First-principles data

ordered Ga0.25Al0.75N (space group No. 8), (010)-oriented surface, 7.9 Å film
functional: DFT-PBE
ionization potential: 5.67 eV

ordered In0.5Al0.5P (space group No. 26), (010)-oriented surface, 13.8 Å film
functional: HSE06@PBE
remark: doubtful: the step to a band edge, which was taken from another method's bands, may not hold here
calculated minimum direct band gap: 2.469 eV
experiment: In0.5Al0.5P (alloy, F-43m): smallest direct gap 2.61 eV (film, 6e+17 carriers per cm³, p-type cladding layer in laser structure, photoreflectance)

orthorhombic NiGe
functional: DFT-PBEsol
formation enthalpy: -0.38 eV/atom

ordered Sn0.5Si2Ge1.5C (space group No. 8), neutral C vacancy (next to 2 Si), 30-atom cell
functional: DFT-r2SCAN
remark: doubtful: the result may have an error that comes from the set-up or the analysis
average nearest-neighbor outward relaxation at the defect site: -0.361 Å

PdFe (space group R-3m), (11-20) surface, 9.5 Å film
functional: EAM (force field)
surface energy: 1.81 J m-2

AlIn2Ga2P5 (space group I-4m2), Ge substituting for P (next to 4 In), 1 in 25
functional: PET-OMat-S (machine-learned potential)
energy of substitution: 1.39 eV

SrPd2AsP (space group No. 107), neutral interstitial Sr, 25-atom cell
functional: DFT-PBEsol
DOS within ~0.4 eV of EF: 0.335 states/eV per atom

HgSO4 (space group Pmn21), (100) surface, 13.1 Å film
functional: DFT-PBE
remark: doubtful: it includes the strain energy of another functional's geometry
surface energy: 0.23 J m-2

CoNiSi2 (space group No. 25), (110)-oriented surface, 8.6 Å film
functional: DFT (LDA)
total magnetic moment per atom: 0.00 μ_B/atom

ordered ScCoSn0.5Si0.5 (space group No. 42)
functional: PET-OMat-S (machine-learned potential)
mean atomic volume: 16.4 Å^3/atom

WMoS2Se2 (space group P3m1), Ta substituting for W, 1 in 4
functional: rVV10
remark: doubtful: it includes the strain energy of another functional's geometry
energy of substitution: -0.74 eV

NiZnSe2 (space group No. 166), (11-20)-oriented surface, 7.2 Å film
functional: DFT-PBE
surface energy: 0.49 J m-2

ordered Sn0.25Si0.75 (space group No. 63)
functional: DFT-r2SCAN
lattice parameter along the a axis: 8.095 Å
unit-cell edge length b: 11.47 Å
c lattice constant: 4.032 Å

PtNiGe2 (space group No. 14), (010)-oriented surface, 11.9 Å film
functional: DFT-PBE
DOS within ~0.2 eV of EF: 0.352 states/eV per atom

BeGePAs (space group No. 160)
functional: BLYP
DOS within ~0.2 eV of EF: 0.064 states/eV per atom

2H-MoSe2 (space group No. 194), Bi on the Mo site, 1 in 8
functional: DFT-PBEsol
remark: doubtful: it includes the strain energy of another functional's geometry
energy of substitution: 5.33 eV

VNbS4 (space group No. 65)
functional: vdW-DF-cx
DOS within ~0.2 eV of EF: 0.639 states/eV per atom

YSc3In2N6 (space group No. 47)
functional: DFT-r2SCAN
remark: doubtful: it includes the strain energy of another functional's geometry
formation enthalpy: -1.36 eV/atom

Zr2TiN3 (space group No. 71), (001)-oriented surface, 9.4 Å film
functional: MACE-MPA-0 (machine-learned potential)
surface energy: 2.29 J m-2

WTiC2, (11-20) surface slab, about 8 Å thick ({110} on the underlying cubic axes)
functional: DFT-PBEsol
lattice parameter along the a axis: 5.270 Å
unit-cell edge length b: 5.294 Å
average nearest-neighbor distance ⟨dNN⟩: 2.077 Å
distance between the outermost atomic planes: 6.180 Å

α-quartz GeO2 (space group No. 154), Bi on the Ge site, 11.1% Bi
functional: DFT-PBEsol
total spin magnetic moment of the cell: 1 Bohr magnetons
largest atomic spin magnetic moment: 0.193 Bohr magnetons

ordered MoS0.75Se0.5Te0.75 (space group No. 8), Sb on the Te site (site 3 of 3), 1 in 6
functional: r²SCAN+rVV10
remark: doubtful: it includes the strain energy of another functional's geometry
energy of substitution: 1.17 eV

SnGe5S3Se3, sheet
functional: GLLB-SC
remark: doubtful: the k-points may have missed a band edge, or a crossing of bands
calculated Eg: 1.93 eV

CrPS4 (space group No. 12), isolated sheet, 2 layers
functional: HSE03
largest atomic spin magnetic moment: 3.064 Bohr magnetons

spinel CdIn2O4, Ti on the In site, 1 in 8
functional: PET-OMat-S (machine-learned potential)
energy of substitution: -3.35 eV

NiAs-type ZrTe
functional: DFT-PBE
DOS within ~0.4 eV of EF: 0.445 states/eV per atom

Al2O3 (space group R-3), (11-20) surface, 4.8 Å film
functional: PBE+D3(BJ)
remark: doubtful: it includes the strain energy of another functional's geometry
surface energy: 1.76 J m-2
experiment: Al2O3 (phase not stated): mean surface energy 0.905 J/m² (polycrystal)

Ba2ZrRuO6 (space group No. 225)
functional: DFT-PBEsol
mean atomic volume: 13.6 Å^3/atom

BiSbTe3 (space group No. 160), isolated sheet, 1 layer
functional: HSE06+D3(BJ)
remark: doubtful
conduction band minimum below the vacuum level: 4.21 eV

In2GaAs2Sb (space group No. 44), (010)-oriented surface, 19.6 Å film
functional: DFT-PBEsol
ionization potential: 4.60 eV

Ru (space group No. 225)
functional: DFT (LDA)
mean atomic volume: 13.1 Å^3/atom
experiment: Ru (P63/mmc): volume 13.57 Å³/atom (diffraction)

PbGe (space group P3m1), Ag substituting for Pb (site 1 of 3), 1 in 12
functional: DFT-PBEsol
DOS within ~0.4 eV of EF: 0.416 states/eV per atom